W2Y2O9 in #14
functional: r2SCAN shifted to the HSE06 gap
refractive index at 589 nm (at 41° from c): 2.17
refractive index at 589 nm (along b): 2.20
refractive index at 589 nm (at 23° from a): 2.29

CuLaSrSbO6 in #7
functional: r2SCAN shifted to the HSE06 gap
refractive index at 589 nm (at 51° from c): 1.97
refractive index at 589 nm (at 35° from a): 2.04
refractive index at 589 nm (at 30° from b): 2.05

BaSbF7 in #2
functional: r2SCAN shifted to the HSE06 gap
refractive index at 589 nm (at 19° from b): 1.49
refractive index at 589 nm (at 34° from a): 1.51
refractive index at 589 nm (at 37° from c): 1.52

LaInS3 in P21/m
functional: r2SCAN+rVV10 shifted to the HSE06 gap
refractive index at 589 nm (at 25° from c): 2.49
refractive index at 589 nm (along b): 2.64
refractive index at 589 nm (at 39° from a): 2.69

YCmCl6 in C2
functional: r2SCAN+rVV10 shifted to the HSE06 gap
refractive index at 589 nm (perpendicular to the ab plane): 1.74
refractive index at 589 nm (along a): 1.77
refractive index at 589 nm (along b): 1.78

AsTeBr in #156
functional: r2SCAN+rVV10 shifted to the HSE06 gap
refractive index at 589 nm (across c): 5.16
refractive index at 589 nm (along c): 3.86

Na5SbS4Br2 in #38
functional: r2SCAN+rVV10 shifted to the HSE06 gap
refractive index at 589 nm (along a): 1.91
refractive index at 589 nm (along b): 1.95
refractive index at 589 nm (along c): 1.97

NH4SbCl6 in C2/c
functional: r2SCAN+rVV10 shifted to the HSE06 gap
refractive index at 589 nm (along b): 1.88
refractive index at 589 nm (at 35° from c): 1.89
refractive index at 589 nm (at 26° from a): 1.91

titanium niobium oxide in #8
functional: r2SCAN shifted to the HSE06 gap
refractive index at 589 nm (at 24° from a): 2.25
refractive index at 589 nm (along b): 2.27
refractive index at 589 nm (at 54° from c): 2.34
lab value: TiNb2O7 (alloy, C2/m): refractive index 2.37 (at 589 nm, spectroscopic ellipsometry)

BiAgBa3O6 in #167
functional: r2SCAN shifted to the HSE06 gap
refractive index at 589 nm (across c): 2.08
refractive index at 589 nm (along c): 2.14

Li5Rb2B7O14 in #40
functional: r2SCAN shifted to the HSE06 gap
refractive index at 589 nm (along a): 1.56
refractive index at 589 nm (along b): 1.58
refractive index at 589 nm (along c): 1.57

Pb2Cs2TeSe2 in #12
functional: r2SCAN+rVV10 shifted to the HSE06 gap
refractive index at 589 nm (at 11° from c): 3.02
refractive index at 589 nm (along b): 3.39
refractive index at 589 nm (at 18° from a): 4.74

NbCoMg30O32 in #123
functional: r2SCAN+U shifted to the HSE06 gap
refractive index at 589 nm (across c): 1.70
refractive index at 589 nm (along c): 1.76

Ba3SrNb2O9 in P-3m1
functional: r2SCAN shifted to the HSE06 gap
refractive index at 589 nm (across c): 2.10
refractive index at 589 nm (along c): 2.05

lanthanum magnesium titanate in #148
functional: r2SCAN shifted to the HSE06 gap
refractive index at 589 nm (across c): 2.18
refractive index at 589 nm (along c): 2.13

sodium hydrogen cyanamide in #57
functional: r2SCAN shifted to the HSE06 gap
refractive index at 589 nm (along a): 1.55
refractive index at 589 nm (along b): 1.98
refractive index at 589 nm (along c): 1.48